DFT results

ZrSiO4 [I41/amd], (100) surface, 9.9 Å film
functional: PBE0@PBE
calculated minimum direct energy gap: 7.253 eV

w-BN [P63mc], (11-20) surface, 11.5 Å film
functional: HSE06@PBE
calculated minimum direct energy gap: 5.779 eV
measured: BN (hexagonal (layered), P63/mmc): smallest direct gap 6.42 eV (film, 300 K, photocurrent excitation spectroscopy)

In3PAsSb [Imm2, no. 44]
functional: LAK
calculated minimum direct energy gap: 0.462 eV

columbite titanium dioxide, (100) facet, thickness t = 9.1 Å
functional: LDA
calculated minimum direct energy gap: 2.399 eV
measured: bulk TiO2 (anatase, I41/amd): smallest direct gap 3.5 eV

CdBa2As2 [Cmc21, no. 36], (100) facet, thickness t = 4.6 Å
functional: GGA-PBE
calculated minimum direct energy gap: 1.077 eV

LiInO2 (lithium indium oxide) [I41/amd, no. 141], (100) facet, thickness t = 8.7 Å
functional: GGA-PBEsol
calculated minimum direct energy gap: 2.051 eV

GeSb2SeTe3 [R3m, no. 160]
functional: HSE06
remark: doubtful: the step to a band edge, which was taken from another method's bands, may not hold here
calculated minimum direct energy gap: 0.461 eV

ScInN2 [R-3m], (10-10) surface, 3.8 Å film
functional: GGA-PBEsol
calculated minimum direct energy gap: 0.439 eV

Be2CaAs2 [P-3m1, no. 164]
functional: HSE06@PBE
calculated minimum direct energy gap: 2.259 eV

In6Se5S [Cm, no. 8]
functional: HSE06@PBE
calculated minimum direct energy gap: 0.958 eV

2H-AgCoO2 [P63/mmc], (11-20) surface, 4.3 Å film
functional: r²SCAN
remark: doubtful: the gap is so narrow that the bands may be crossed or inverted
calculated minimum direct energy gap: 0.112 eV

ε-gallium telluride [P-6m2, no. 187], two-dimensional structure, 2 ML
functional: HSE06
calculated minimum direct energy gap: 1.901 eV
measured: GaTe (P63/mmc): smallest direct gap 1.45 eV (film, optical transmission)